L10 NiFe, sheared by +4.5% between the [001] and [110] axes
functional: DFT-PBEsol
DOS within ~0.2 eV of EF: 0.643 states/eV per atom
mean Fermi speed: 4.465 10⁵ m/s
degree of spin polarisation around EF: -30.37 %
max. atomic spin moment ms: 2.524 Bohr magnetons
E_strain: 9.634 meV/atom
shearing stress (τ): 6.403 GPa
observed: unstrained NiFe (alloy, Fm-3m): ordered moment 2.6 μB (for Fe, neutron diffuse scattering)

Cs₄ZnCdSb₂H₂ [Pm], ε_[001] = +1%, uniaxial
functional: DFT-r2SCAN
E_strain: 0.144 meV/atom
uniaxial stress σ (positive in tension): 0.132 GPa

ZrTaTi₂V₂Ru₂ [P-4m2]
functional: HSEsol
magnetic moment per atom: 0.00 μB per atom

CuPS₃ [P4₂/mnm]
functional: DFT-PBEsol
formation energy from the elements: -0.27 eV/atom

CaCrRh₂ [P4/mmm], at p = 12 GPa
functional: DFT-HSE06
DOS within ~0.2 eV of EF: 0.443 states/eV per atom
degree of spin polarisation around EF: 34.26 %
max. atomic spin moment ms: 2.927 Bohr magnetons

SiSSe [P21/c], -1% uniaxial strain along [001]
functional: r²SCAN+D3(BJ)
median optical transition energy: 6.848 eV
E_strain: 0.418 meV/atom
uniaxial stress σ (positive in tension): -0.499 GPa

CaMn₂P₂ [P-3m1]
functional: N12
mean atomic volume: 15.7 Å³ per atom

V₄PbC₂As [P-6m2]
functional: DFT-HSE06
formation energy from the elements: -0.47 eV/atom

Al₅Sb₃Se₃ [Pmm2], ε_[010] = +0.8%, uniaxial
functional: r²SCAN+D4
mh* (harmonic average over directions): 0.286 m_e

LiCuIn₂Se₂S₂ [C2]
functional: DFT-r2SCAN
formation energy from the elements: -0.85 eV/atom

Nb₂Ru₃Sn₂ [R3m], sheared by +1.5% between the [1-100] and [11-20] axes
functional: DFT-r2SCAN
E_strain: 1.101 meV/atom
shearing stress (τ): 1.381 GPa

Sb₂SeO₆ [Ccce]
functional: Hartree-Fock
theoretical E_gap: 9.36 eV